Compound & Symmetry & System & lab value & Functional & Remark & Result \\
\hline
BeCdSeTe & I2₁2₁2₁ & - & - & optPBE-vdW & - & cell volume per atom 25.9 A^3/atom \\
Na3As-type Na₃P & - & - & - & DFT (LDA) & - & calculated E_g^dir 0.513 eV \\
Ga₂Ir₃Zn & P4/mmm & - & - & DFT (r2SCAN) & - & formation enthalpy -0.42 eV per atom \\
In₂RhY & Cmcm & under biaxial strain of +1.6% in the (100) plane & - & DFT (r2SCAN) & - & cell volume per atom 21.9 A^3/atom \\
BaCa₂IrLa & P4/mmm & - & - & DFT (r2SCAN) & - & D(E) averaged from about 0.2 eV below to about 0.2 eV above E_F 0.760 states/eV per atom; isotropically averaged Drude plasma energy 2.791 eV; ħω_p,ab 2.806 eV; c-axis unscreened plasma energy 2.762 eV; product of resistivity and electron mean free path, averaged over directions 23.94 10⁻¹⁶ Ω m²; in-plane ρλ product 23.53 10⁻¹⁶ Ω m² \\
CGa₃N₃Sn & Pm & - & - & PET-OMat-S (machine-learned potential) & - & formation enthalpy -0.11 eV per atom \\
Fe5Si & C2/m & - & - & DFT (r2SCAN) & - & net spin moment 2.08 μB/atom \\
Ga₄InP₃Sb₂ & Cm & - & - & hybrid DFT (HSE06) & - & formation enthalpy -0.33 eV per atom \\
BaZnO2 & Cmcm & +2% biaxial strain in the (010) plane & - & r2SCAN+D3(BJ)-ATM & - & ε_s 18.2 \\
Cd₄MgSe₅ & I4̄m2 & - & - & MS2 & - & formation enthalpy -0.73 eV per atom \\
Ge₃Sn & P3m1 & -3% [112̄0] uniaxial strain, lateral dimensions fixed & - & DFT (PBEsol) & - & D(E) averaged from about 0.2 eV below to about 0.2 eV above E_F 0.103 states/eV per atom; elastic strain energy 8.411 meV atom⁻¹; stress along the uniaxial loading direction (positive for tension) -3.451 GPa \\
baddeleyite-type NNbO & - & under biaxial strain of +1.5% in the (010) plane & NNbO (P21/c): optical gap = 2.1 eV (at an unstated temperature, on a film) & DSH & - & calculated band gap 3.01 eV \\
Al₂Zr & P6/mmm & - & - & DFT (PBEsol) & without LO-TO splitting & top zone-centre optical mode 408 cm-1 \\
Li₆Po₂Te & Immm & - & - & DFT (r2SCAN) & - & mass per unit volume 4.436 g cm⁻³; avg. NN distance r_NN 2.848 Å; a 4.698 Å; b 6.644 Å; unit-cell edge length c 14.09 Å; average bond length from Li to its 4 closest atoms 2.876 Å \\
S₃Y₂ & P3̄m1 & - & S3Y2 (monoclinic, P21/m): band gap = 2.58 eV & DFT (PBEsol) & - & calculated band gap 1.60 eV \\
HgO₆V₂ & Amm2 & - & - & SOGGA & - & calculated E_g^dir 1.133 eV \\